Calculated properties

At the SevenNet-l3i5 (machine-learned potential) level, monoclinic Co2PtPdO4 (C2/m, monoclinic) (+2% biaxial strain in the (010) plane) shows a volume of 11.3 Å³ per atom.

According to PBE, cubic Ni3Dy3P4 (I-43d, cubic) has a volume of 17.0 Å³ per atom.

According to revPBE, cubic Rh3NdC (Pm-3m, cubic) (+1.5% biaxial strain in the (001) plane) has a volume of 15.5 Å³ per atom.

According to PBE, tetragonal MnCuSb (I-4m2, tetragonal) (-2% uniaxial strain along [110]) has a volume of 18.8 Å³ per atom.

At the PET-OMat-S (machine-learned potential) level, rhombohedral AlInPSb (R3m, rhombohedral) (+1.2% biaxial strain in the (0001) plane) shows a volume of 28.4 Å³ per atom.

In experiments on LaS (Fm-3m), the volume is 24.24 Å³/atom (diffraction). At the r²SCAN level, NaCl-type LaS shows a volume of 25.5 Å³ per atom.

At the PBEsol level, orthorhombic Ga2NbTi (Pmmm, orthorhombic) shows a volume of 15.5 Å³ per atom.

According to PET-OMAD-S (machine-learned potential), trigonal SnSiGe2 (P3m1, trigonal) (+1% biaxial strain in the (0001) plane) has a volume of 25.1 Å³ per atom.

According to PET-OMat-S (machine-learned potential), cubic Mg4TeO7 (F-43m, cubic) (-3.6% biaxial strain in the (001) plane) has a volume of 13.2 Å³ per atom.

At the PBE+D3(BJ) level, trigonal WSTe (P-3m1, trigonal) (-2.25% biaxial strain in the (0001) plane) shows a volume of 19.9 Å³ per atom.

Experiment gives Ge2N2O (Cmc21) a volume of 13.68 Å³/atom (diffraction). At the PET-OMat-S (machine-learned potential) level, orthorhombic Ge2N2O (Cmc21, orthorhombic) shows a volume of 14.3 Å³ per atom.

At the PBE level, orthorhombic InAl3P4 (Amm2, orthorhombic) (Ima2 order) shows a volume of 22.1 Å³ per atom.

At the LDA level, rhombohedral Al2GaScO6 (R3, rhombohedral) (+2.4% biaxial strain in the (10-10) plane) shows a volume of 9.6 Å³ per atom.

At the MACE-MPA-0+D3(BJ) (machine-learned potential) level, tetragonal PbMgO2 (P4mm, tetragonal) shows a volume of 17.0 Å³ per atom.

According to PBEsol, tetragonal PbZrS (P4/nmm, tetragonal) has a volume of 21.4 Å³ per atom.

According to PET-OMAD-S+D3(BJ) (machine-learned potential), hexagonal MoWS4 (P-6m2, hexagonal) has a volume of 16.4 Å³ per atom.

According to PBE, tetragonal Ni4TmAs2 (P42/mnm, tetragonal) has a volume of 13.9 Å³ per atom.

At the PBEsol level, cubic LiNa3Cl4 (P-43m, cubic) shows a volume of 26.9 Å³ per atom.

Experimentally, unstrained TiO2 (P42/mnm) has a volume of 10.39 Å³/atom (300 K, diffraction). According to r²SCAN, rutile TiO2 (+1% biaxial strain in the (001) plane) has a volume of 10.5 Å³ per atom.

According to PBEsol, monoclinic GaAlIn3P5 (Cm, monoclinic) has a volume of 23.2 Å³ per atom.

According to PBE+D3(BJ), PdSbI (Pca21) has a volume of 25.1 Å³ per atom.

In experiments on unstrained Re3B (Cmcm), the volume is 12.21 Å³/atom (diffraction). According to PBEsol, orthorhombic Re3B (Cmcm, orthorhombic) (-1% biaxial strain in the (001) plane) has a volume of 12.1 Å³ per atom.

At the SevenNet-0 (machine-learned potential) level, tetragonal ZnBeO2 (I-42d, tetragonal) shows a volume of 9.3 Å³ per atom.

According to PBE, rhombohedral TaLuP2Cl2 (R-3m, rhombohedral) (at 6 GPa) has a volume of 18.5 Å³ per atom.